DFT results

| compound | symmetry | system | experiment | method | remark | computed smallest direct gap [eV] |
|---|---|---|---|---|---|---|
| Hf2GeSiO8 | I-4m2 | on the lattice of Hf2SnSiO8 | - | HSE06 | - | 6.090 |
| rhombohedral Al₃O₆Sc | R3, No. 146 | keeping the ScGa₃O₆ lattice | - | PBE0 | - | 6.949 |
| rhombohedral Cu₃KO₂ | R3̄m, No. 166 | - | - | HSE06 | - | 3.015 |
| Pt₂SSe₅Sn | - | atomically thin sheet, -0.5% in-plane uniaxial strain perpendicular to the shortest lattice vector | - | PBE | - | 1.298 |
| hexagonal Cl₃La | - | (0001) plane strained biaxially by -0.8% | unstrained Cl3La (P63/m): band gap = 7.0 eV | PBEsol | - | 4.074 |
| InAlP2 | P3m1 | +1% biaxial strain in the (0001) plane, other dimensions held | In0.5Al0.5P (zincblende random alloy, F-43m): smallest direct gap = 2.6 eV (film, low-temperature optical absorption) | GW (G0W0 from PBE) | - | 1.860 |
| orthorhombic CsLaSeTe | Pmm2, No. 25 | - | - | PBE | - | 1.810 |
| tetragonal O₂SnZn | P4mm, No. 99 | - | - | r2SCAN+rVV10 | - | 1.998 |
| rock-salt CaSe | - | - | smallest direct gap = 4.9 eV (NaCl structure, 2 K, at X) | WC | - | 2.857 |
| hexagonal AsBaLi | P6̄m2, No. 187 | - | - | GW (G0W0 from PBEsol) | - | 1.047 |
| β-SnF2 | P212121 | - | - | HSE06@PBE | - | 4.815 |
| orthorhombic ordered Hf₀.₅Ti₀.₅O₂ | P2₁2₁2, No. 18 | - | - | HSE06 | - | 4.238 |
| SnGeSi2O8 | Immm | +2% uniaxial strain along [100], other dimensions held | - | r2SCAN | - | 3.030 |
| monoclinic BaCaHfO₆Zr | Pm, No. 6 | uniaxially strained by +1% along [100] | - | HSE06@PBE | - | 5.587 |
| Bi₂GeTe₄ | - | atomically thin sheet | - | vdW-DF | doubtful | 1.232 |
| rhombohedral Al₂GaInO₆ | R3, No. 146 | uniaxially strained by +1.6% along [0001] | - | PBE | - | 2.981 |
| InS | - | atomically thin sheet | - | WC | - | 1.997 |
| AlBN2 | P3m1 | - | - | rev-vdW-DF2 | - | 1.692 |
| W3MoS7Se | P3m1 | - | - | PBE+D3(BJ) | - | 1.505 |
| zinc-blende ZnS | F-43m | -2.4% uniaxial strain along [110] | unstrained ZnS (F-43m): band gap = 3.7 eV (295 K, optical transmission) | GW (G0W0 from PBE) | - | 3.052 |
| trigonal Al₄S₂SeTe | P3m1, No. 156 | keeping the Ga₄TeSeS₂ lattice | - | GW (G0W0 from PBE) | - | 2.372 |
| orthorhombic HfMg₂O₄ | Imma, No. 74 | - | - | PBE | - | 4.325 |
| monoclinic AlAs₂Ga₃P₂ | Pm, No. 6 | (001) plane strained biaxially by +1.6% | - | HSE06@PBE | - | 1.671 |
| 2H-SnS2 | P-3m1 | -1.6% biaxial strain in the (0001) plane | unstrained SnS2 (P-3m1): smallest direct gap = 2.88 eV (optical measurement) | HSE06@PBE | - | 2.708 |